Calculated properties

rutile SnO2 [P42/mnm], +3% biaxial strain in the (001) plane
functional: LAK
remark: without LO-TO splitting
highest optical phonon frequency at Γ: 706 cm⁻¹
lab value: unstrained SnO2 (P42/mnm): highest zone-centre phonon = 781 cm⁻¹ (Raman)

ordered WS₁.₂₅Se₀.₇₅ [Cm], 35% unlike-species pairs, Cm ordering
functional: PBE+D3(BJ)
formation enthalpy: -0.79 eV atom⁻¹

WTiO₄ [Cmmm], (001) biaxial strain, ε = -2.4%
functional: GGA-PBE
longest W bond length in the first coordination shell: 2.025 Å
strain along the (001) plane normal: 2.329 %

SnMgGe₂N₄ [Cm], external pressure of 20 GPa
functional: GGA-PBEsol
conduction-band effective mass: 0.60 m_e

InSc₂N₃ [C2/c]
functional: GGA-PBEsol
energy relative to the ordered Immm structure: 0.316 meV/atom

WTa3STe7 [Pm]
functional: r2SCAN+rVV10
average distance from the Ta site to its 8 nearest neighbors: 2.835 Å

C (carbon) [Fd3̄m]
functional: GGA-PBE
volume per atom: 5.7 Å^3/atom
lab value: volume = 5.67 Å³/atom (303 K, diffraction)

Au2CuSn3 [R-3c], at 1.5 GPa
functional: r²SCAN
volume per atom: 21.3 Å^3/atom

YAlO₃ (yttrium monoaluminate) [R32]
functional: GGA-PBEsol
volume per atom: 11.3 Å^3/atom
lab value: YAlO3 (P63/mmc): volume = 12.34 Å³/atom (diffraction)

CuNiRu [P3m1]
functional: SevenNet-0 (machine-learned potential)
lowest Γ-point phonon frequency excluding acoustic modes (imaginary reported as negative): 99.48 cm⁻¹

AsSbSe3 [R3m]
functional: DFT-LDA
C44: 37.14 GPa
VRH Poisson's ratio: 0.231

TlInPt [F4̄3m], lattice parameters set to PtInAl values
functional: DFT-LDA
lowest Γ-point phonon frequency excluding acoustic modes (imaginary reported as negative): 159.9 cm⁻¹

In3Ga2As2Sb3 [R3m], on the lattice of In3Al2As2Sb3
functional: GGA-PBE
calculated E_gap: 0.00 eV

Au₂PtMn₃Sb₃ [P3m1]
functional: LDA (VWN)
density of states within about 0.2 eV of the Fermi energy: 0.371 states/eV per atom
spin polarisation near the Fermi level: -11.12 %
maximum site-projected spin moment: 3.969 μB

ordered Cd₀.₅Zn₀.₅Te [P4̄m2], (001) biaxial strain, ε = -2%
functional: revTPSS
calculated E_gap: 1.08 eV

La2PN [P4/mmm]
functional: PET-OMat-S (machine-learned potential)
incompressibility: 94 GPa